DFT results

compound & space group & system & theory & theoretical band gap [eV] & experiment \\
\hline
Mg3Sc2Co2 & C2/m & - & OFR2 & 0.0 & - \\
NpIr2Ge2 & I4/mmm & - & HSE06 hybrid DFT & 0.0 & - \\
Hf6ScGaN & P3m1 & - & HSE06 hybrid DFT & 0.0 & - \\
Ti2Fe2RhPdAl2 & P-4m2, #115 & - & HSE06 hybrid DFT & 0.0 & - \\
ZrSiTe4 & Cmc21, #36 & at 1.5 GPa & HSE06 hybrid DFT & 0.7 & - \\
ZnCu2Ag & P4/mmm, #123 & - & HSE12s & 0.0 & - \\
MnCoZn2 & I4/mmm, #139 & at 3 GPa & OFR2 & 0.0 & - \\
LaCu3Al2 & P6/mmm, #191 & - & HSE12s & 0.0 & - \\
cubic potassium niobate & - & +1% uniaxial strain along [001], other dimensions held & HISS & 3.5 & - \\
LuTaN2O & P21/c, #14 & - & r2SCAN meta-GGA & 2.4 & - \\
tin monoxide (SnO) & Pmn21, #31 & +2.25% shear strain between [100] and [001] & r²SCAN+D3(BJ) & 1.7 & unstrained SnO (P4/nmm): band gap = 0.7 eV \\
Zn3CuS4 & P-43m & - & HSE06 hybrid DFT & 0.0 & - \\
TiCr2S6 & C2/m, #12 & - & HSE06 hybrid DFT & 0.0 & - \\
Y4Co3Pt & P4/mmm, #123 & - & HSE06 hybrid DFT & 0.0 & - \\
Ni5Ge & C2/m & - & DFT (PBEsol) & 0.0 & - \\
SnGe2SSe2 & Imm2, #44 & - & revPBE0 & 0.8 & - \\